When Cs2SrPbBi2 [P-4m2] is calculated with HSE12, the cell volume per atom is 47.9 A^3/atom.

When AuPS2 [Pm] (biaxial ε∥ = -1%, (100) plane) is calculated with rev-vdW-DF2, the cell volume per atom is 21.9 A^3/atom.

We ran HSE06 on InBi3Ta4O16 [P1] and found that its cell volume per atom is 13.2 A^3/atom.

We ran HSE12s on InGaSSe2 [Cc] and found that its cell volume per atom is 26.7 A^3/atom.

We ran r2SCAN+D3(BJ) on LiCa2NS [P4/mmm] and found that its cell volume per atom is 17.3 A^3/atom.

We ran PET-OMat-S (machine-learned potential) on Ir2PtNi [I-4m2] and found that its cell volume per atom is 13.9 A^3/atom.

When ordered CdSe0.6Te0.4 [Imm2] is calculated with PBEsol, the cell volume per atom is 30.4 A^3/atom.

When AlGa3N2P2 [P3m1] is calculated with r2SCAN, the cell volume per atom is 15.6 A^3/atom.

We ran HSE06 on cadmium oxide [I4/m] (+2.4% uniaxial deformation along [100]) and found that its cell volume per atom is 19.4 A^3/atom. As measured, unstrained CdO (Fm-3m) has a volume of 12.94 Å³/atom (diffraction).

We ran r2SCAN+rVV10 on Ca3MgPNI2 [Pm] and found that its cell volume per atom is 24.7 A^3/atom.

When Tl2Na2TiTe4 [C222] is calculated with r2SCAN, the cell volume per atom is 42.0 A^3/atom.

When SrCuO6I [P312] (-0.75% uniaxial deformation along [1-100]) is calculated with AM05, the cell volume per atom is 14.0 A^3/atom.